DFT results

K4Al14Sb9 in R3; r2SCAN; density ρ 3.46 g/cm^3; formation energy ΔE$_{cp}$ relative to the most competing phases 111 meV/atom; cohesion energy 3.05 eV atom⁻¹; DOS at the Fermi level 0.26 per eV per atom
Mn$_2$Ir in P4/mmm; r2SCAN; density ρ 11.98 g/cm^3; formation energy ΔE$_{cp}$ relative to the most competing phases 65 meV/atom; cohesion energy 4.87 eV atom⁻¹; DOS at the Fermi level 0.42 per eV per atom
ScP in F-43m; r2SCAN+rVV10; volume 25.8 Å³/atom [lab value: ScP (Fm-3m): volume 18.74 Å³/atom (diffraction)]
Fe$_2$O(AsO$_4$) in Pnma; r2SCAN+U; E$_f$ -1.57 eV atom⁻¹
Co2Pd2Te in Fdd2, double counting: fixed, bands: pbesol, kelvin: 600; PBEsol+DMFT at 600 K with a fixed double counting, paramagnetic; paramagnetic DMFT band gap 0.0 eV; ratio of the DMFT effective mass to the band mass 4.10; γ per formula unit (DMFT) 142.8 mJ/(mol K²); maximum persistent local magnetic moment along one axis in the paramagnetic state (DMFT) 1.30 Bohr magnetons; largest equal-time local moment along one axis in DMFT 1.72 Bohr magnetons
YFe$_5$P$_3$ in Pnma, double counting: fixed, bands: r2scan, kelvin: 600; r2SCAN+DMFT at 600 K with a fixed double counting; minimum of the magnetic-ion character at the VBM and at the CBM (DMFT, 0 if gapless or if the gap is set by a wide band) 0.00 %
antiperovskite Lu$_3$AlC; r2SCAN; density ρ 8.92 g/cm^3; formation energy ΔE$_{cp}$ relative to the most competing phases -109 meV/atom; cohesion energy 5.42 eV atom⁻¹; DOS at the Fermi level 0.09 per eV per atom
Fr2RbSb in F-43m; r2SCAN+rVV10; density ρ 5.72 g/cm^3; formation energy ΔE$_{cp}$ relative to the most competing phases 10 meV/atom
Ti$_2$TcAl in Fm-3m; r2SCAN; density ρ 5.97 g/cm^3; cohesion energy 5.32 eV atom⁻¹; DOS at the Fermi level 0.354 per eV per atom
Zr$_5$TiN$_2$ in C2; r2SCAN; volume 17.6 Å³/atom
NaAg$_2$Fe$_5$S$_9$ in P2$_1$; r2SCAN; modulus of elasticity in shear 14 GPa; Young's modulus E 38 GPa
Ga4As3P in I-42m; r2SCAN; modulus of elasticity in shear 50 GPa; Young's modulus E 123 GPa